KCo$_2$S$_2$ (space group I4/mmm, no. 139); HSEsol; theoretical energy band gap 0.00 eV
Cd7BeS6Se2 (space group P3m1), -1% biaxial strain in the (11-20) plane; HSE06 hybrid DFT; theoretical energy band gap 1.72 eV
Mg$_2$VO$_3$ (space group P$\bar{3}$m1, no. 164); r2SCAN meta-GGA (remark: doubtful: a missing or small moment may come from starting with too little spin, or none); theoretical energy band gap 0.00 eV
Sr$_2$ScTaO$_6$ (space group P4/mmm, no. 123); r2SCAN meta-GGA; theoretical energy band gap 1.72 eV
TlRbSn$_2$O$_3$ (space group R$\bar{3}$m, no. 166), cell parameters taken from CsRbSn$_2$O$_3$; DD-PBE0; theoretical energy band gap 1.45 eV
BaAuSn (space group Pmmm, no. 47); HSE06 hybrid DFT; theoretical energy band gap 0.00 eV
silicon monotelluride (space group C2, no. 5), +1% strain applied along the [100] axis; HSE06+D3; theoretical energy band gap 0.75 eV; vs measured: unstrained SiTe (amorphous): optical gap = 1.24 eV (mobility edge to mobility edge transition, pump-probe reflectivity)
Co2Pt5Ni5 (space group C2/m); HSE06 hybrid DFT; theoretical energy band gap 0.00 eV
BaZn$_2$As$_2$ (space group P$\bar{3}$m1, no. 164), -2% equibiaxial strain in (0001); DFT-LDA; theoretical energy band gap 0.30 eV; vs measured: unstrained BaZn2As2 (tetragonal ThCr2Si2-type (beta), I4/mmm): band gap = 0.23 eV (ceramic, four-probe dc conductivity)
PdCo$_2$PtSn$_2$ (space group P3m1, no. 156), cell parameters taken from PdCo$_2$PtGe$_2$; HSE12s; theoretical energy band gap 0.00 eV
Mg$_2$ZrTaN$_4$ (space group Imma, no. 74), Imma configuration, 62% heteroatomic pairs; HSEsol+SOC; theoretical energy band gap 0.00 eV
EuCu2Si2 (space group I4/mmm), at 16 GPa; r2SCAN meta-GGA; theoretical energy band gap 0.00 eV